Calculated properties

| Compound | Space group | Case | measured | Method | Remark | Result |
|---|---|---|---|---|---|---|
| Ti2Ir4Ni2B | I4/mmm | - | - | r²SCAN | - | N(E) within ~0.2 eV of E_F 0.623 states/eV per atom; Voigt–Reuss–Hill shear modulus 104.0 GPa; VRH-averaged elastic modulus E 276.6 GPa; C11 480.2 GPa; C12 177.8 GPa; C13 189.2 GPa |
| layered perovskite Sr2MoO4 | I4/mmm, #139 | - | - | DFT-LDA | - | N(E) within ~0.2 eV of E_F 0.364 states/eV per atom |
| SiPd2 | I4/mmm | +3.38% shear strain between [100] and [001] | - | DFT-LDA | - | N(E) within ~0.2 eV of E_F 0.361 states/eV per atom |
| FeNiAl2 | P4/mmm | - | - | GGA-PBEsol | - | N(E) within ~0.2 eV of E_F 0.564 states/eV per atom; average band velocity magnitude at E_F 3.062 10⁵ m/s |
| strontium silver arsenide SrAg6As2 | P4/mmm, #123 | at 12 GPa | - | GGA-PBEsol | - | N(E) within ~0.2 eV of E_F 0.344 states/eV per atom |
| Sr-Mg-Cu compound SrMg2Cu2 | I4/mmm, #139 | - | - | GGA-PBEsol | - | N(E) within ~0.2 eV of E_F 0.552 states/eV per atom; Voigt–Reuss–Hill shear modulus 19.67 GPa; VRH-averaged elastic modulus E 51.80 GPa; C11 63.96 GPa; C12 38.54 GPa; C13 36.21 GPa |
| zirconium copper nitride Zr3CuN | Cmcm, #63 | - | - | BEEF-vdW | - | N(E) within ~0.2 eV of E_F 0.715 states/eV per atom |
| La-Au-Hg compound LaAu2Hg2 | I4/mmm, #139 | - | - | r²SCAN | - | N(E) within ~0.2 eV of E_F 0.479 states/eV per atom |
| tantalum aluminum carbide Ta5Al2C3 | R-3m, #166 | - | - | SG4 | - | N(E) within ~0.2 eV of E_F 0.193 states/eV per atom |
| ordered Cd0.2Zn0.8Se | I4/mmm, #139 | - | - | r²SCAN | - | N(E) within ~0.2 eV of E_F 0.264 states/eV per atom |
| Ir-Ni-Cu-Al compound Ir2NiCu2Al5 | Cm, #8 | (010) in-plane biaxial strain of -1.5% | - | GGA-PBEsol | - | N(E) within ~0.2 eV of E_F 0.388 states/eV per atom; E_strain 6.235 meV per atom; mean in-plane stress (negative in compression) -4.851 GPa |
| nickel copper germanide Ni6CuGe | P-6m2, #187 | uniaxial [1-100] strain of +1% | - | N12 | - | N(E) within ~0.2 eV of E_F 1.259 states/eV per atom; spin polarization ratio near the Fermi energy -35.54 %; maximum site-projected spin moment 0.200 μB |
| Ni-Pt compound NiPt | Pmma, #51 | at 9 GPa | Ni0.5Pt0.5 (alloy, Fm-3m) at ambient pressure: ordered moment 0.28 μB (for Ni, magnetic diffuse neutron scattering) | GGA-PBEsol | - | N(E) within ~0.2 eV of E_F 1.612 states/eV per atom; average band velocity magnitude at E_F 2.391 10⁵ m/s; spin polarization ratio near the Fermi energy -44.13 %; maximum site-projected spin moment 0.630 μB |
| InAl2NSb2 | Cm, #8 | fixed InGa2NSb2 cell | - | GGA-PBEsol | - | N(E) within ~0.2 eV of E_F 0.177 states/eV per atom |
| V-Au compound V8Au | I4/mmm, #139 | - | - | optB88-vdW | - | N(E) within ~0.2 eV of E_F 1.027 states/eV per atom |
| Ti2SiGe | Pmmm | +3% shear strain between [001] and [100] | - | r²SCAN | - | N(E) within ~0.2 eV of E_F 0.529 states/eV per atom; average band velocity magnitude at E_F 3.834 10⁵ m/s; E_strain 2.582 meV per atom; tangential stress 1.752 GPa |
| TaMoRh8 | Cmmm | +1% biaxial strain in the (001) plane | - | GGA-PBEsol | - | N(E) within ~0.2 eV of E_F 1.120 states/eV per atom; E_strain 3.294 meV per atom; mean in-plane stress (negative in compression) 3.651 GPa |
| Lu-Pd-Al compound LuPd5Al4 | P4/mmm, #123 | - | - | rev-vdW-DF2 | doubtful | N(E) within ~0.2 eV of E_F 0.379 states/eV per atom |
| Pd-Al compound PdAl2 | Fm-3m, #225 | - | - | optB88-vdW | - | N(E) within ~0.2 eV of E_F 0.387 states/eV per atom; average band velocity magnitude at E_F 10.53 10⁵ m/s |
| Ta-Pt-Al compound Ta2PtAl3 | R-3m, #166 | - | - | HSEsol+SOC | - | N(E) within ~0.2 eV of E_F 0.356 states/eV per atom |
| layered perovskite Sr2VO4 | - | (100) in-plane biaxial strain of -0.5% | - | DFT-LDA | - | N(E) within ~0.2 eV of E_F 0.331 states/eV per atom; spin polarization ratio near the Fermi energy 80.36 %; maximum site-projected spin moment 0.670 μB |
| NiAs-type NbS | P63/mmc | -1.5% uniaxial strain along [1-100] | - | LAK | - | N(E) within ~0.2 eV of E_F 0.647 states/eV per atom; average band velocity magnitude at E_F 5.540 10⁵ m/s |
| PtAgCuAl5 | P3m1 | - | - | SCAN | - | N(E) within ~0.2 eV of E_F 0.247 states/eV per atom |
| bcc Cu | - | at 2 GPa | - | rVV10 | - | N(E) within ~0.2 eV of E_F 0.317 states/eV per atom; average band velocity magnitude at E_F 10.73 10⁵ m/s |
| tantalum molybdenum boride TaMo2B2 | P4/mbm, #127 | - | - | HSE | - | N(E) within ~0.2 eV of E_F 0.365 states/eV per atom |
| lead tin mercury telluride Pb2SnHgTe4 | P2/m, #10 | - | - | r²SCAN | - | N(E) within ~0.2 eV of E_F 0.220 states/eV per atom |
| zirconium silicide Zr2Si | I4/mcm, #140 | under uniaxial strain of +2.4% in the [110] direction, other dimensions fixed | - | GGA-PBEsol | - | N(E) within ~0.2 eV of E_F 0.536 states/eV per atom; E_strain 7.186 meV per atom; uniaxial normal stress (compression negative) 5.438 GPa |
| rock-salt TiC | Fm-3m, #225 | uniaxial [110] strain of -1% | - | TM | - | N(E) within ~0.2 eV of E_F 0.143 states/eV per atom; E_strain 1.325 meV per atom; uniaxial normal stress (compression negative) -3.419 GPa |
| hcp Rb | - | - | - | r²SCAN+rVV10 | - | N(E) within ~0.2 eV of E_F 0.831 states/eV per atom; average band velocity magnitude at E_F 7.519 10⁵ m/s; energy relative to the body-centred cubic (bcc) structure 6.00 meV per atom |
| titanium palladium silicide TiPd5Si | P4/mmm, #123 | - | - | r²SCAN | - | N(E) within ~0.2 eV of E_F 0.431 states/eV per atom; Voigt–Reuss–Hill shear modulus 76.75 GPa; VRH-averaged elastic modulus E 203.0 GPa; C11 268.5 GPa; C12 162.8 GPa; C13 140.7 GPa |
| In3Ga2AsSb4 | R3m | +0.5% biaxial strain in the (0001) plane | - | r²SCAN | - | N(E) within ~0.2 eV of E_F 0.028 states/eV per atom; E_strain 0.474 meV per atom; mean in-plane stress (negative in compression) 0.516 GPa |
| Hf-Pd compound HfPd | P4/nmm, #129 | (110) in-plane biaxial strain of -1.5% | - | DFT-LDA | - | N(E) within ~0.2 eV of E_F 0.836 states/eV per atom; average band velocity magnitude at E_F 2.776 10⁵ m/s |